DFT results

Compound & Space group & Case & Theory & Remark & Result & expt. \\
\hline
monoclinic Li$_{2}$CO$_{3}$ & - & (001) facet, 8.4 Å film & PBEsol & - & computed band gap 5.10 eV & bulk Li2CO3 (C2/c): optical gap = 7.5 eV (roughly, between 7.1 and 7.6 eV by the onset's assumed shape, at 295 K, by reflection electron energy loss spectroscopy) \\
orthorhombic MoW$_{3}$GeSi$_{7}$ & Amm2 & Mo$_{W}^{×}$ (next to 10 Si), 24-atom cell & PBE & - & density of electronic states g(E) within roughly 0.4 eV on either side of the Fermi level 0.153 states/eV per atom & - \\
MoSTe & - & isolated sheet & HSE06 & - & computed band gap 1.50 eV & - \\
MgCu2 & Fd-3m & neutral O interstitial, 24-atom cell & r2SCAN & - & maximum change in position of a host atom 0.205 Å & - \\
RuRhAl2 & P4/mmm & (110) surface, 4.2 Å film & PBE & - & density of electronic states g(E) within roughly 0.2 eV on either side of the Fermi level 0.990 states/eV per atom & - \\
cubic intermetallic YAu$_{4}$Ag & F$\bar{4}$3m & Cd$_{Au}$, 1 in 16 & PBEsol & - & a 7.709 Å; ⟨d⟩ from the doped site to its 6 NNs 2.721 Å; ΔV$_{atom}$/V$_{atom}$ 0.660 % & - \\
tetragonal WSi$_{2}$ & - & Sn$_{Si}$, 1 in 18 & PBE & - & energy of substitution 2.28 eV & - \\
CuCdHfSnO6 & R3, rhombohedral & - & PBEsol & - & computed band gap 0.00 eV & - \\
Sr2HfRuO6 & I4/m & Pb substituting for Sr, 1 in 6 & HSE06 & - & total spin magnetic moment of the cell 6 μ_B; max. atomic spin moment m$_{s}$ 1.179 μ_B & - \\
Ni2GeSi & Pmc21 & (010) surface, 5.7 Å film & PBEsol & - & computed band gap 0.00 eV & - \\
Ga4Te2SeS & - & sheet & r2SCAN & doubtful & CBM depth below vacuum 3.69 eV & - \\
cubic SrF2 & Fm-3m & (110) surface, 6.1 Å film & r2SCAN & - & CBM depth below vacuum 0.55 eV & - \\
orthorhombic tantalum vanadium silicide Ta$_{2}$VSi$_{6}$ & C222 & (001) facet, 19.6 Å film & vdW-DF & - & density of electronic states g(E) within roughly 0.2 eV on either side of the Fermi level 0.629 states/eV per atom & - \\
CdZnO2 & - & (11-20) film, about 8 Å thick (on the ordered crystal's own axes), with Hg for the outermost Cd & LDA & - & ionisation energy 6.38 eV & - \\
tetragonal intermetallic BaAl$_{4}$ & I4/mmm & (100) facet, 11.3 Å film & PBE & doubtful: it includes the strain energy of another functional's geometry & surface energy σ 0.77 J/m² & - \\
rhombohedral vanadium oxide VO & R$\bar{3}$m & - & PBE & - & a 3.192 Å; cell length c 6.535 Å & - \\
AlInSeTe & - & isolated sheet & PBE & doubtful & ionisation energy 4.97 eV & - \\
trigonal ZnHgSSe & P3m1 & - & r²SCAN+rVV10 & - & cell volume per atom 23.9 Å3/atom & - \\
α-Ti & P63/mmc & (11-20) surface, 8.7 Å film & LDA & - & surface energy σ 2.36 J/m² & Ti (P63/mmc): mean surface energy = 1.7 J/m² \\
orthorhombic In$_{3}$AsSb$_{2}$ & Imm2 & - & PBE & - & cell volume per atom 34.4 Å3/atom & - \\
orthorhombic SnGeO$_{4}$ & Cmmm & - & PBEsol & doubtful & total (electronic + ionic) dielectric constant 13.6 & - \\
rhombohedral Pb$_{2}$CGe & R3m & - & PBEsol & - & min. optical phonon freq. at Γ (imag. as negative) 38.46 cm⁻¹ & - \\
tetragonal lithium iron nickel oxide Li$_{2}$FeNiO$_{4}$ & I$\bar{4}$m2 & - & PET-OMat-S (machine-learned potential) & without LO-TO splitting & ω$_{max}$(Γ) 518 cm⁻¹ & - \\
NiCu2Al & F-43m & - & r2SCAN & - & min. optical phonon freq. at Γ (imag. as negative) 177.4 cm⁻¹ & - \\
cubic intermetallic Li$_{2}$AgSn & F$\bar{4}$3m & (110) facet, 4.7 Å film & PET-OMAD-S (machine-learned potential) & - & surface energy σ 0.70 J/m² & - \\
orthorhombic cadmium palladium oxide CdPdO$_{2}$ & Pmna & (110) facet, 3.5 Å film & PBEsol & - & surface energy σ 1.10 J/m² & - \\
orthorhombic zirconium titanium niobium nitride ZrTiNbN$_{3}$ & Imm2 & (010) facet, 4.4 Å film & MACE-MPA-0 (machine-learned potential) & - & surface energy σ 1.40 J/m² & - \\
HfZr3O8 & Immm & - & PBE & - & a 6.515 Å; b-axis lattice constant 6.920 Å; cell length c 6.928 Å; density ρ 6.169 g cm⁻³; average distance from each atom to its closest neighbor 2.109 Å; separation of the closest pair of atoms 2.104 Å & - \\
TiSi & Cmmm & Sc substituting for Ti, 1 in 16 & PET-MAD-S 1.6 (machine-learned potential) & - & energy of substitution 0.28 eV & - \\
orthorhombic TiBaO$_{3}$ & - & Na$_{Ba}$, under +1% of biaxial strain in the (001) plane, 1 in 6 & LDA & - & computed maximum gap around the Fermi energy 1.901 eV; computed HOMO-LUMO gap 0.000 eV & undoped TiBaO3 (perovskite, P4mm): band gap = 3.3 eV (approximate) \\
triclinic AlIn$_{6}$PAs$_{6}$ & P1 & P$_{i}^{×}$, 28-atom cell & r2SCAN & - & maximum change in position of a host atom 0.936 Å & - \\
monoclinic GeSi$_{2}$N$_{4}$ & P2$_{1}$/m & Si$_{Ge}^{×}$, 28-atom cell & GFN1-xTB (tight binding) & - & computed maximum gap around the Fermi energy 3.746 eV; computed HOMO-LUMO gap 3.746 eV & - \\